Calculated properties

When tetragonal ZrAl$_{2}$Si (zirconium aluminum silicide) (I$\bar{4}$m2) is calculated with r²SCAN, the mean energy of a set of vacancies is 0.77 eV.
When a (010)-oriented surface of monoclinic ScHf$_{7}$N$_{10}$ (scandium hafnium nitride) (Pm) is calculated with r²SCAN, the surface energy is 1.42 J/m².
We ran HSE06 on orthorhombic strontium manganite (Pnma) and found that its theoretical least direct gap is 4.19 eV. Experiment gives SrMnO3 (4H hexagonal perovskite, P63/mmc) a band gap of 2.5 eV (film, UV-Vis transmission).
We ran r²SCAN on LiNbO2 (P-6m2) and found that its shear modulus is 94 GPa and its Young's modulus is 237 GPa.